Task: estimate the DFT-HSE06 result for Pb3CdSnTe5 (Cm, #8).
Answer: lattice constant a 7.836 Å, lattice constant b 4.525 Å, lattice constant c 18.62 Å, density 7.573 g/cm³, mean distance to the nearest neighbour 3.172 Å and β of the conventional cell 98.07 °

Q: What does DFT-HSE06 give for arsenic incorporated on the silicon sublattice in reidite (ZrSiO4) (1 out of 4)?
A: The lattice constant a is 4.797 Å, the lattice constant c is 10.49 Å, the mean distance from the doped site to its 4 nearest neighbours is 1.806 Å and the change in volume per atom is 2.835 %.

Task: estimate the DFT-r2SCAN result for phosphorus incorporated on the oxygen sublattice (site 6 of 8) in V3GaO8 (P1, #1) (1 out of 24).
Answer: lattice constant a 3.677 Å, lattice constant b 6.337 Å, lattice constant c 6.618 Å, mean distance from the doped site to its 3 nearest neighbours 2.280 Å and change in volume per atom 4.208 %

Q: What does DFT-PBEsol give for a slab cut parallel to the (101) plane of Ba4CaZn (≈8-Å-thick layer, indices in the ordered crystal's lattice basis)?
A: The lattice constant a is 4.107 Å, the lattice constant b is 16.92 Å, the mean distance to the nearest neighbour is 3.508 Å and the height between the outermost atoms is 8.301 Å.

Task: estimate the DFT-r2SCAN result for As substituting for Al in Ti4AlN3 (P63/mmc) (12.5% As).
Answer: lattice constant a 2.986 Å, lattice constant c 23.26 Å, mean distance from the doped site to its 12 nearest neighbours 2.879 Å and change in volume per atom -0.249 %

Task: estimate the DFT-HSE06 result for sulfur incorporated on the oxygen sublattice (next to 4 Ba and 2 Sr) in Ba3SrO4 (Cmmm, #65) (dopant: S, 12.5%).
Answer: lattice constant a 7.863 Å, lattice constant b 11.18 Å, lattice constant c 3.935 Å, mean distance from the doped site to its 6 nearest neighbours 2.920 Å and change in volume per atom 7.191 %

Q: What does DFT-r2SCAN give for tin incorporated on the gallium sublattice (site 2 of 2) in MgScIr4Ga2 (P4/mmm, #123) (dopant: Sn, 25%)?
A: The lattice constant a is 4.386 Å, the lattice constant c is 6.191 Å, the mean distance from the doped site to its 8 nearest neighbours is 2.748 Å and the change in volume per atom is 2.562 %.

Task: estimate the DFT-r2SCAN result for TaRhSi (Pnma).
Answer: lattice constant a 6.377 Å, lattice constant b 3.738 Å, lattice constant c 7.292 Å, density 11.92 g/cm³, mean distance to the nearest neighbour 2.479 Å and shortest distance between two atoms 2.387 Å
Measurements on TaRhSi (Pnma) find a = 6.366, b = 3.747, c = 7.298 Å (on the paper's own axes).

Task: estimate the DFT-r2SCAN result for Ge10Si5C (Pm, #6).
Answer: lattice constant a 6.663 Å, lattice constant b 3.840 Å and lattice constant c 12.72 Å

Task: estimate the DFT-r2SCAN result for Ir3Sn7 (Im-3m, #229).
Answer: lattice constant a 9.430 Å
Measurements on Ir3Sn7 (Im-3m) find a = 9.36 Å (cubic, X-ray diffraction).

Q: What does r²SCAN+D3(BJ) give for Br substituting for Se (site 5 of 7) in TaPt4Se7Te3 (P3m1) (1 in 21)?
A: The lattice constant a is 3.775 Å, the lattice constant c is 27.88 Å, the mean distance from the doped site to its 3 nearest neighbours is 2.659 Å and the change in volume per atom is 0.344 %.

Q: What does DFT-r2SCAN give for Ge7S2Te5 (Cm, #8)?
A: The lattice constant a is 7.764 Å, the lattice constant b is 4.082 Å and the lattice constant c is 23.48 Å.

Q: What does DFT-PBEsol give for TiAgZn2 (P4/mmm, #123)?
A: The lattice constant a is 4.233 Å, the lattice constant c is 3.409 Å, the density is 7.788 g/cm³, the mean distance to the nearest neighbour is 2.718 Å and the mean distance from Ag to its 12 nearest neighbours is 2.809 Å.

Task: estimate the DFT-PBEsol result for S substituting for O (next to 2 Mn and 1 W) in Mn2HfWO8 (Cmmm) (1 in 16) (remark: not the ground state).
Answer: lattice constant a 6.708 Å, lattice constant b 6.959 Å, lattice constant c 6.029 Å, mean distance from the doped site to its 3 nearest neighbours 2.256 Å and change in volume per atom 4.139 %

Q: What does DFT-r2SCAN give for skutterudite RhAs3?
A: The lattice constant a is 8.499 Å.
In the lab, RhAs3 (Im-3) shows a = 8.443 Å.

Q: What does DFT-HSE06 give for Hf substituting for Y in Y6MoO12 (R-3) (1 in 12)?
A: The lattice constant a is 9.721 Å, the lattice constant c is 9.238 Å, the mean distance from the doped site to its 7 nearest neighbours is 2.199 Å and the change in volume per atom is -1.364 %.

Q: What does DFT-r2SCAN give for indium incorporated on the chromium sublattice in MgCrF6 (R-3, #148) (1 out of 4)?
A: The lattice constant a is 5.080 Å, the lattice constant c is 13.47 Å, the mean distance from the doped site to its 6 nearest neighbours is 2.061 Å and the change in volume per atom is 4.392 %.

Q: What does DFT-r2SCAN give for Zr3CoBi (P21/m, #11)?
A: The lattice constant a is 7.620 Å, the lattice constant b is 3.991 Å, the lattice constant c is 7.799 Å, the density is 8.467 g/cm³, the mean distance to the nearest neighbour is 2.623 Å and the β of the conventional cell is 116.4 °.

Q: What does DFT-PBEsol give for a slab cut parallel to the (100) plane of Mg3La2Pd2 (≈14-Å-thick layer, indices in the ordered crystal's lattice basis)?
A: The lattice constant a is 4.364 Å, the lattice constant b is 7.738 Å, the mean distance to the nearest neighbour is 2.779 Å and the height between the outermost atoms is 12.45 Å.

Q: What does r²SCAN+D3(BJ) give for TiPSe4 (P2/m, #10)?
A: The lattice constant a is 6.025 Å, the lattice constant b is 3.439 Å, the lattice constant c is 6.334 Å, the density is 4.995 g/cm³, the mean distance to the nearest neighbour is 2.499 Å and the mean distance from P to its 6 nearest neighbours is 2.489 Å.

Q: What does DFT-r2SCAN give for nitrogen incorporated on the oxygen sublattice (site 1 of 4) in MgZn3O4 (Pmc21, #26) (dopant: N, 12.5%)?
A: The lattice constant a is 3.226 Å, the lattice constant b is 11.37 Å, the lattice constant c is 5.201 Å, the mean distance from the doped site to its 4 nearest neighbours is 2.000 Å and the change in volume per atom is 0.927 %.

Task: estimate the DFT-r2SCAN result for germanium incorporated on the indium sublattice in Au2Zn2In (I4/mmm, #139) (1 out of 5).
Answer: lattice constant a 3.721 Å, lattice constant c 13.15 Å, mean distance from the doped site to its 8 nearest neighbours 2.948 Å and change in volume per atom -0.908 %

Task: estimate the DFT-r2SCAN result for phosphorus incorporated on the sulfur sublattice (next to 2 Sn and 1 Zr) in a sheet of ZrSnS2Te2 (1 out of 12).
Answer: lattice constant a 3.795 Å, lattice constant b 6.929 Å, height between the outermost atoms 3.498 Å, mean distance from the doped site to its 3 nearest neighbours 2.581 Å and change in area per atom 0.027 %

Q: What does DFT-PBEsol give for a slab cut parallel to the (001) plane of RhNbO4 (≈13-Å-thick layer, indices in the ordered crystal's lattice basis)?
A: The lattice constant a is 4.479 Å, the lattice constant b is 5.686 Å, the mean distance to the nearest neighbour is 1.930 Å and the height between the outermost atoms is 12.03 Å.